formula & symmetry & case & measured & method & remark & result \\
\hline
SnGeSiN4 & Pm & - & - & PET-OMAD-S (machine-learned potential) & - & bulk modulus B 162 GPa \\
ZrGeO₄ & I4₁/a, No. 88 & +2.4% biaxial (110) strain at constant perpendicular cell length & - & DFT-PBEsol & - & average nearest-neighbor distance 1.855 Å; shortest O–neighbor distance in the first coordination shell 1.796 Å; largest O–ligand distance in the first coordination shell 1.803 Å \\
CsCl-type CsI & - & - & volume = 47.62 Å³/atom (diffraction) & PBEsol+D3(BJ) & - & atomic volume 42.6 A^3/atom \\
Nb₂CN & Pmmm, No. 47 & uniaxially strained by +0.75% along [010] & - & MACE-MPA-0 (machine-learned potential) & - & atomic volume 11.2 A^3/atom \\
Ge₅Si₇ & Cm, No. 8 & - & - & DFT-PBEsol & - & atomic volume 21.2 A^3/atom \\
Nb₃TiN₄ & P6̄m2, No. 187 & -1% equibiaxial strain in (0001) & - & DFT-PBE & - & N(E) within ~0.2 eV of EF 0.343 states/eV per atom; strain-induced change in total energy 4.852 meV/atom; avg. in-plane stress (+ = tension) -7.199 GPa \\
TiSnS₄ & - & free-standing 2D crystal, both in-plane lattice constants changed by -2.4% & - & DFT-PBE & - & electron work function 6.17 eV \\
antifluorite Li₂S & Fm3̄m, No. 225 & - & - & HSE06@PBE & - & calculated E_gap 4.34 eV \\
alpha-Ga4GeO8 & C2/m & - & volume = 10.84 Å³/atom (diffraction) & DFT-PBEsol & - & atomic volume 10.9 A^3/atom \\
TlSe-type InGaSe₂ & I4/mcm, No. 140 & -1.5% equibiaxial strain in (100) & - & rVV10 & - & strain-induced change in total energy 2.588 meV/atom; avg. in-plane stress (+ = tension) -1.024 GPa \\
Nb₂O₅ & Cmmm, No. 65 & - & - & DFT-PBE & doubtful & lowest zone-center optical phonon frequency (negative if imaginary) -257.3 cm^-1 \\
BSb & - & free-standing 2D crystal & - & revPBE & - & ionization energy 4.31 eV \\